First-principles data

According to HSE06, CuPdO2 in Pmmm has a computed E_g of 0.9 eV.
At the HSE06 level, HgIn2Se2 in P-3m1 shows a computed E_g of 1.1 eV.
At the HSE06 level, CuGaGeSiP4 in I-4 shows a computed E_g of 1.6 eV.
According to HSE06, CsFeAlH6 in P312 has a computed E_g of 3.0 eV.
At the HSE06 level, Cu2BeSiSe4 in I-42m shows a computed E_g of 1.7 eV.
According to HSE06, monoclinic Zn4In5RhV2O18 in C2/m has a computed E_g of 2.6 eV.
According to HSE06, Ti3Fe5ZnSn3 in P3m1 has a computed E_g of 0.0 eV.
At the r2SCAN+rVV10 level, monoclinic Be5Te4S in Cc shows a computed E_g of 2.6 eV.
According to DD-r2SCANH with spin-orbit coupling, trigonal InSnTaO6 in P321 has a computed E_g of 5.3 eV.
According to HSE06, Zr3N4 in Pnma has a computed E_g of 2.0 eV. When it is measured, the band gap is 1.8 eV (optical absorption).
At the HSE06 level, rhombohedral Tl3LaS3 in R-3 shows a computed E_g of 2.1 eV.
At the DD-r2SCANH level, β-V2O5 shows a computed E_g of 3.1 eV. As measured, V2O5 (orthorhombic, Pmmn) has a band gap of 2.24 eV (semiconducting state, below transition temperature).
At the r2SCAN+U level, tetragonal Cs2Rb4Mn2O5 in P42/mnm shows a computed E_g of 1.0 eV.
At the r2SCAN+rVV10 level, cubic Mo4SiSe8 in F-43m shows a computed E_g of 0.6 eV.
According to r2SCAN, orthorhombic ScPdZn in Cmcm has a computed E_g of 0.0 eV.
According to r2SCAN+U+rVV10, rhombohedral CoAlO3 in R-3 has a computed E_g of 3.1 eV.
At the HSE06 level, cubic Sr3YBi3 in P213 shows a computed E_g of 1.1 eV.
According to r2SCAN, hexagonal ZrNb2C3 in P63/mmc has a computed E_g of 0.0 eV.
At the HSE06 level, orthorhombic Tl2MgTe2 in Ibam shows a computed E_g of 1.7 eV.
At the HSE06 level, tetragonal KBaYWO6 in P42/mmc shows a computed E_g of 3.9 eV.
At the HSE06 level, trigonal CdTiSnS4Cl2 in P3m1 shows a computed E_g of 1.4 eV.
At the r2SCAN+rVV10 level, orthorhombic Li2GeSe3 in Imm2 shows a computed E_g of 0.9 eV.
According to HSE06, hexagonal HgNbHS2 in P-6m2 has a computed E_g of 0.4 eV.
At the HSE06 level, K2ReN3 in Cmcm shows a computed E_g of 1.4 eV.
According to DD-r2SCANH with spin-orbit coupling, triclinic SiAsS in P-1 has a computed E_g of 2.2 eV.
According to HSE06, tetragonal Cd2(BF4)As in I-42d has a computed E_g of 2.9 eV.
According to HSE06, beta′-MoO3 in P21/c has a computed E_g of 2.8 eV. In the lab, MoO3 (Pnma) shows a band gap of 2.9 eV.
According to HSE06, monoclinic Ba4SrCo2N4 in P21/c has a computed E_g of 0.9 eV.
According to r2SCAN+U, monoclinic Co2Mn5O8 in P21 has a computed E_g of 0.2 eV.
At the HSE06+D3 level, orthorhombic MgH2 in Cmce shows a computed E_g of 4.2 eV.
At the HSE06 level, orthorhombic CdSiSe2S in C2221 shows a computed E_g of 3.2 eV.
According to QSGW, tetragonal GeSi5 in I-4m2 has a computed E_g of 1.4 eV.